Simulation summary

In experiments on TiCl2 (P-3m1), the formation enthalpy is -515.47 kJ/mol (single crystal, 298.15 K, reaction calorimetry). r²SCAN+D4 gives CdI2-type TiCl2 an enthalpy of formation of -1.9 eV atom⁻¹.
In experiments on Co2TiAl (Fm-3m), the formation enthalpy is -220 kJ/mol, or -0.57 eV/atom (powder, 298 K, high-temperature direct synthesis calorimetry). r2SCAN predicts that Heusler Co2TiAl (Fm-3m) has an enthalpy of formation of -0.6 eV atom⁻¹.
In experiments on LaBr3 (P63/m), the formation enthalpy is -907.3 kJ/mol (powder, 298.15 K, solution calorimetry in HCl). HSEsol gives hexagonal LaBr3 (P6_3/m) an enthalpy of formation of -2.3 eV atom⁻¹.
PBE predicts that Rb4Ge(P2S6)2 (C2/c) has an enthalpy of formation of -0.7 eV atom⁻¹.
Experimentally, Ag2SO4 (Fddd) has a formation enthalpy of -170.5 kcal/mol (298 K). HSEsol predicts that orthorhombic Ag2SO4 (Fddd) has an enthalpy of formation of -1.0 eV atom⁻¹.
r²SCAN, corrected for spin-orbit coupling predicts that Na2Ta4O11 (R-3c) has an enthalpy of formation of -3.0 eV atom⁻¹.
r²SCAN+rVV10 predicts that MnIrSn (F-43m) has an enthalpy of formation of -0.3 eV atom⁻¹.
As measured, YIr2 (Fd-3m) has a formation enthalpy of -178.2 kJ/mol, or -0.6156 eV/atom (powder, direct synthesis calorimetry at 1473 K). r²SCAN+D3 predicts that C15 YIr2 (Fd-3m) has an enthalpy of formation of -0.9 eV atom⁻¹.